Simulation summary

With GW (G0W0 from PBE), we obtain for hafnium oxide (space group P42/nmc) a calculated direct band gap of 6.210 eV. In the lab, HfO2 (phase not stated) shows a smallest direct gap of 5.9 eV.

With PET-MAD-S 1.6 (machine-learned potential), we obtain for h-ScN (space group P63/mmc) an atomic volume of 13.3 Å³ per atom. Experimentally, ScN (Fm-3m) has a volume of 11.39 Å³/atom (diffraction).